DFT results

When CaIrO3 (Cmcm) is measured, the volume is 11.31 Å³/atom (205 K, diffraction). r²SCAN0 predicts that CaIrO3 in Cmcm has a volume of 11 Å³ per atom.
PBE0 gives FeB-type YPt a volume of 22 Å³ per atom.
As measured, BaCO3 (Pnma) has a volume of 15.19 Å³/atom (diffraction). HSEsol predicts that witherite (barium carbonate) in Pnma has a volume of 15 Å³ per atom.
vdW-DF-cx predicts that filled skutterudite LaRu4Sb12 has a volume of 24 Å³ per atom.